DFT results

## InSbSTe2, free-standing 2D crystal, in the BiSbSTe2 lattice
PBE results
remark: doubtful
ionization energy: 6.2 eV

## tetragonal PbCaTiSnO6 in I-4, no. 82
revPBE results
remark: doubtful
hole mass (harmonic mean over directions): 1.609 m_e

## rock-salt magnesium monoxide, under biaxial strain of +2% in the (001) plane
PBEsol results
electron effective mass: 0.33 electron masses

## tetragonal ordered Sc0.5Ga0.5N in P4/mmm, no. 123, in the ScAlN2 lattice
PBE results
computed band gap: 0.0 eV

## cubic LiNiAl2 in Fm-3m, no. 225
PET-OMAD-S (machine-learned potential) results
volume: 12 Å³ per atom

## hexagonal ordered VSe0.5S0.5 in P-6m2, no. 187
MACE-MPA-0 (machine-learned potential) results
remark: not the ground state; doubtful: it relaxed to a cell whose proportions differ from the given one's by over 8%
bulk modulus: 85 GPa

## Ti4CN3 in Cmmm, +0.8% uniaxial strain along [001]
GFN1-xTB (tight binding) results
energy relative to the unstrained cell: 0.602 meV/atom
uniaxial stress, positive in tension: 2.328 GPa

## orthorhombic TiPtCuAl3 in Amm2, no. 38, at a pressure of 6 GPa
PBE results
density of states within about 0.2 eV of the Fermi level: 0.447 states/eV per atom

## Na4H3F in P4/mmm, +0.75% shear strain between [110] and [001]
PBEsol results
remark: without LO-TO splitting
highest zone-center phonon: 895 cm⁻¹

## cubic LiCrRu2 in Fm-3m, no. 225, under biaxial strain of +1% in the (001) plane
WC results
density of states within about 0.2 eV of the Fermi level: 0.820 states/eV per atom
mean Fermi velocity: 3.435 10⁵ m/s

## monoclinic CdHgZn2Te4 in Cm, no. 8, [010] axis strained uniaxially by +1%
PBE results
longest distance from Cd to its first shell of neighbours: 2.849 Å
mean transverse strain: -0.295 %

## cubic RbK2VO3 in P2_13, no. 198
PBE+U results
volume: 24 Å³ per atom

## beta-carborundum, under biaxial strain of +1% in the (111) plane
PET-OMat-S (machine-learned potential) results
volume: 11 Å³ per atom
measured: unstrained SiC (F-43m): volume = 10.35 Å³/atom (diffraction)

## monoclinic AlW2Mo3 in Pm, no. 6, under biaxial strain of +2% in the (100) plane
r²SCAN results
longest distance from Mo to its first shell of neighbours: 3.292 Å
strain normal to the (100) plane: -1.479 %

## ZnAuAlO4 in R3m, at 4 GPa
LDA results
volume: 11 Å³ per atom

## orthorhombic PbMg3S2Se2 in Cmmm, no. 65
PBEsol results
volume: 21 Å³ per atom

## LaBi2O4Cl in P4/mmm, +1.5% shear strain between [110] and [001]
PET-OMat-S (machine-learned potential) results
lowest optical phonon at the zone centre (negative if imaginary): 46.66 cm⁻¹

## Ga2AlPAs2 in Pm, +2% biaxial strain in the (001) plane, other dimensions held
GFN1-xTB (tight binding) results
energy relative to the unstrained cell: 7.856 meV/atom
mean in-plane stress, positive in tension: 2.689 GPa

## monoclinic ordered Sn0.4Ge0.6Se in C2/m, no. 12, +2% biaxial strain in (001), no Poisson relaxation
PET-OMAD-S (machine-learned potential) results
energy relative to the unstrained cell: 8.289 meV/atom
mean in-plane stress, positive in tension: 2.664 GPa

## Ca2CrV2O9 in P21
r²SCAN results
magnetic moment: 0.1 μB per atom

## monoclinic Cd5Pb3Te8 in Cm, no. 8, in the Cd5Hg3Te8 lattice
PBE+D3 results
hole mass (harmonic mean over directions): 0.484 m_e

## SnPbSSe, free-standing 2D crystal, both in-plane lattice constants changed by -1.5%
LDA results
mean distance to the nearest neighbour: 2.667 Å
height between the outermost atoms: 2.873 Å
shortest distance from S to its first shell of neighbours: 2.649 Å
longest distance from S to its first shell of neighbours: 2.728 Å

## monoclinic Al8Te2Se3S3 in Cm, no. 8
r²SCAN results
computed smallest direct gap: 1.577 eV

## sphalerite zinc monoselenide, +3.6% biaxial strain in (001), no Poisson relaxation
PBEsol0 results
computed smallest direct gap: 2.305 eV
measured: unstrained ZnSe (F-43m): band gap = 2.82 eV